DFT results

According to LAK, neutral V_Ga in rhombohedral CrGaB2O6 [R-3, No. 148] (40-atom cell) has a computed widest gap near the Fermi level of 1.831 eV and a computed gap between filled and empty levels of 0.574 eV.
At the DFT-HSE06 level, monoclinic Hf3GeO8 [P2/m, No. 10] shows a computed widest gap near the Fermi level of 4.334 eV and a computed gap between filled and empty levels of 4.334 eV.
At the DFT-HSE06 level, neutral Ca_i in hexagonal Ca5P3H [P6_3/mcm, No. 193] (36-atom cell) (remark: doubtful: a hybrid seldom loses a moment, so this one has probably kept a false state from its start) shows a computed widest gap near the Fermi level of 0.748 eV, a computed gap between filled and empty levels of 0.000 eV, a net spin moment of the cell of 0.000 μB and a largest spin moment on one atom of 0.065 μB.
At the GW (G0W0 from HSE06) level, rhombohedral YC3O6H3 [R3m, No. 160] shows a computed widest gap near the Fermi level of 7.746 eV and a computed gap between filled and empty levels of 7.746 eV.
According to DFT-HSE06, W substituting for Cd in zinc-blende CdTe [F-43m] (1 in 16) (remark: doubtful) has a computed widest gap near the Fermi level of 1.395 eV and a computed gap between filled and empty levels of 0.321 eV. Experiment gives undoped CdTe (F-43m) a band gap of 1.56 eV (0 K).
According to DFT-HSE06, Se_O (site 2 of 3) in monoclinic SrVP2O8 [C2/m, No. 12] (1 in 24) (remark: doubtful) has a computed widest gap near the Fermi level of 1.747 eV.
According to DFT-HSE06, Cl_S (next to 1 Ag, 2 Y and 1 Zr) in orthorhombic YAgZrS4 [Imma, No. 74] (1 in 16) (remark: doubtful: the k-mesh, or the interpolation on it, may be too coarse) has a computed widest gap near the Fermi level of 1.464 eV.
At the DD-RSH-CAM level, orthorhombic CsNaTiO3 [Cmcm, No. 63] shows a computed widest gap near the Fermi level of 7.288 eV and a computed gap between filled and empty levels of 7.288 eV.
According to r2SCAN0, Fe_In (site 3 of 6) in monoclinic In3PAs2 [Pm, No. 6] (8.33% Fe) has a computed widest gap near the Fermi level of 1.522 eV, a computed gap between filled and empty levels of 1.522 eV, a net spin moment of the cell of 5 μB and a largest spin moment on one atom of 3.951 μB. Experimentally, undoped In3PAs2 (alloy, F-43m) has a band gap of 0.7 eV (0 K, transmission edge and photoluminescence).
According to DFT-HSE06, orthorhombic RbAu2PSe4 [I222, No. 23] has a computed widest gap near the Fermi level of 2.243 eV and a computed gap between filled and empty levels of 2.243 eV.
At the DD-PBE0 level, Cd5ZnS5Se [Cm] shows a computed widest gap near the Fermi level of 2.252 eV and a computed gap between filled and empty levels of 2.252 eV.
At the DFT-PBEsol level, monoclinic Pb5S2Te3 [C2/m, No. 12] shows a computed widest gap near the Fermi level of 0.417 eV and a computed gap between filled and empty levels of 0.417 eV.
According to DFT-HSE06, neutral V_F (site 8 of 10) in triclinic CrZnSF5 [P1, No. 1] (32-atom cell) (remark: doubtful: a label or description may not fit the structure that was computed) has a computed widest gap near the Fermi level of 1.866 eV and a computed gap between filled and empty levels of 1.866 eV.
At the r2SCAN+rVV10 level, neutral V_O (site 3 of 3) in Sr2MnGe2O7 melilite (48-atom cell) shows a computed widest gap near the Fermi level of 1.951 eV and a computed gap between filled and empty levels of 1.951 eV. Measurements on undoped Sr2MnGe2O7 (P-421m) find a band gap of 3.5 eV (powder, diffuse reflectance).
According to r2SCAN+D3(BJ), Ba_Cs in tetragonal CsKPdH4 [I-4m2, No. 119] (1 in 4) has a computed widest gap near the Fermi level of 2.751 eV and a computed gap between filled and empty levels of 0.000 eV.
At the DD-PBE0 level, Ge_Si in monoclinic CaHfSiO5 [C2/c, No. 15] (1 in 4) shows a computed widest gap near the Fermi level of 7.609 eV and a computed gap between filled and empty levels of 7.609 eV.
At the DFT-HSE06 level, tetragonal Ca2NiN2 [I4/mmm, No. 139] shows a computed widest gap near the Fermi level of 2.465 eV, a computed gap between filled and empty levels of 2.465 eV and a largest spin moment on one atom of 1.320 μB.
At the GW (G0W0 from r2SCAN) level, As substituting for Se (site 3 of 3) in Si2SSe3 [Cm] (1 in 18) shows a computed widest gap near the Fermi level of 2.121 eV and a computed gap between filled and empty levels of 2.121 eV.
According to PBE0, O_F (site 1 of 2) in monoclinic MgMoF6 [C2/m, No. 12] (1 in 24) (remark: doubtful) has a computed widest gap near the Fermi level of 3.091 eV.
At the DFT-HSE06 level, Te_Zn in monoclinic Zn2PN3 [Cm, No. 8] (1 in 12) shows a computed widest gap near the Fermi level of 2.520 eV and a computed gap between filled and empty levels of 2.520 eV. Experiment gives undoped Zn2PN3 (Cmc21) a band gap of 3.7 eV (powder, diffuse reflectance).
At the PBE0 level, Ag_Mg (site 1 of 3) in monoclinic Mg3SeTe2 [Cc, No. 9] (1 in 18) shows a computed widest gap near the Fermi level of 2.287 eV, a computed gap between filled and empty levels of 1.162 eV, a net spin moment of the cell of 1 μB and a largest spin moment on one atom of 0.259 μB.
According to TM, cubic double perovskite Sr2AlNbO6 has a computed widest gap near the Fermi level of 3.134 eV and a computed gap between filled and empty levels of 3.134 eV.
At the DD-PBE0 level, Li substituting for Al (site 2 of 2) in rhombohedral Al4C3 [R-3m] (1 in 16) (remark: doubtful: the moment doesn't fit the electron count, so bands are partly filled on this k-mesh) shows a computed widest gap near the Fermi level of 2.097 eV, a computed gap between filled and empty levels of 0.000 eV, a net spin moment of the cell of 0.750 μB and a largest spin moment on one atom of 0.188 μB. Experimentally, undoped Al4C3 (R-3m) has a band gap of 2.3 eV (single crystal, optical absorption).
At the DFT-HSE06 level, V substituting for Zr in a sheet of ZrS2 (11.1% V) (remark: doubtful) shows a computed widest gap near the Fermi level of 1.334 eV and a computed gap between filled and empty levels of 1.334 eV.